PET-MAD-S 1.6+D3(BJ) (machine-learned potential) predicts that In3GaTeSe3 [P3m1] (+1% uniaxial strain along [0001]) has a volume per atom of 29.9 Å^3/atom.

rigid-ion Morse (force field) gives Ge3SiO8 [P2/m] a volume per atom of 9.1 Å^3/atom.

PW91 predicts that orthorhombic Al2 Ga2 P1 Sb3 [No. 38] (1.5 GPa) has a volume per atom of 27.3 Å^3/atom.

CHGNet 0.3.0 (machine-learned potential) predicts that AlB2-type TiB2 [P6/mmm] has a volume per atom of 8.6 Å^3/atom. Experimentally, it has a volume of 8.59 Å³/atom (diffraction).

GGA-PBEsol gives rutile-type RuO2 (3 GPa) a volume per atom of 10.2 Å^3/atom. As measured, RuO2 (P42/mnm) at ambient pressure has a volume of 10.45 Å³/atom (diffraction).

PET-OMAD-S (machine-learned potential) gives monoclinic Al3 Ga3 In2 N8 [No. 6] (-1% (001) biaxial strain) a volume per atom of 11.8 Å^3/atom.

PET-OMat-S (machine-learned potential) gives ScInAlN3 [C2/m] a volume per atom of 11.2 Å^3/atom.

rigid-ion Morse (force field) predicts that rhombohedral Mg1 O3 Sn1 [No. 155] has a volume per atom of 11.4 Å^3/atom.

LDA predicts that ZrTiO4 [R-3m] has a volume per atom of 9.8 Å^3/atom.

rVV10 gives GaInNAs [R3m] (at 2 GPa) a volume per atom of 18.6 Å^3/atom.

LDA predicts that trigonal Cd1 Cl2 [No. 164] has a volume per atom of 22.9 Å^3/atom. In the lab, Cd1 Cl2 (R-3m) shows a volume of 24.94 Å³/atom (diffraction).

GGA-PBEsol predicts that monoclinic Al1 As2 Ga1 [No. 8] has a volume per atom of 22.8 Å^3/atom.

GGA-PBEsol gives orthorhombic F1 Nb1 P1 [No. 65] (uniaxially strained by -3.6% along [010]) a volume per atom of 15.6 Å^3/atom.

r²SCAN predicts that rhombohedral La1 Rb1 S2 [No. 166] (+1.2% (10-10) biaxial strain) has a volume per atom of 31.4 Å^3/atom. Measurements on unstrained La1 Rb1 S2 (R-3m) find a volume of 30.54 Å³/atom (293 K, diffraction).

GGA-PBE predicts that orthorhombic Si2 Ta1 Zr1 [No. 47] (4 GPa) has a volume per atom of 16.5 Å^3/atom.

MACE-MPA-0 (machine-learned potential) gives rhombohedral Al1 Ga1 La2 O6 [No. 148] a volume per atom of 11.6 Å^3/atom.